According to r2SCAN+rVV10, Ti2TcCu [Fm-3m] has a formation energy per atom of -0.34 eV/atom.

At the HSE06+D3 level, rhombohedral silver antimony telluride shows a cell volume per atom of 26.5 Å3/atom. Measurements on AgSbTe2 (P4/mmm) find a volume of 27.91 Å³/atom (293 K, diffraction).